{"formula": "tetragonal Nb2TaCN2", "sg": "I4mm", "xc": "SevenNet-l3i5 (machine-learned potential)", "Voigt–Reuss–Hill shear modulus [GPa]": 107.3, "Young's modulus E in the Hill approximation [GPa]": 285.0, "c11 [GPa]": 437.9, "c12 [GPa]": 274.2, "c13 [GPa]": 166.0, "c33 [GPa]": 421.9}
{"formula": "trigonal lanthanum yttriate", "sg": "P3m1", "xc": "GW (G0W0 from PBE)", "calculated Eg (direct) [eV]": 6.177}
{"formula": "ZnCdS2", "sg": "P4/mmm", "xc": "PBE", "volume per atom [Å³/atom]": 19.1}
{"formula": "rhombohedral ordered KTa0.5Nb0.5O3", "sg": "R3m", "case": "(0001)-plane biaxial strain: +4.5%, cell clamped out of plane", "xc": "RPBE", "electron effective mass [m_0]": 1.71}
{"formula": "hexagonal rubidium cadmium tribromide", "sg": "P6_3mc", "xc": "SevenNet-0 (machine-learned potential)", "ΔEf [eV/atom]": -1.35, "experiment": "RbCdBr3 (Pnma): formation enthalpy = -727 kJ/mol (by solution calorimetry)"}
{"formula": "rhombohedral ordered Sc0.4In0.4Al0.2N", "sg": "R3m", "case": "uniaxially strained by -0.75% along [0001]", "xc": "PET-OMAD-S (machine-learned potential)", "volume per atom [Å³/atom]": 11.1}
{"formula": "tetragonal MgY2O4", "sg": "I4/mmm", "xc": "PET-OMat-S (machine-learned potential)", "volume per atom [Å³/atom]": 12.2}
{"formula": "orthorhombic Pd3Nb2Te8", "sg": "Pbam", "xc": "PET-OMat-S+D3(BJ) (machine-learned potential)", "Voigt–Reuss–Hill shear modulus [GPa]": 21.77, "Young's modulus E in the Hill approximation [GPa]": 55.63, "νH": 0.278, "polycrystalline P-wave velocity [km s⁻¹]": 3.049, "transverse elastic wave velocity in the polycrystal [km s⁻¹]": 1.691, "ΘD (elastic) [K]": 190.3}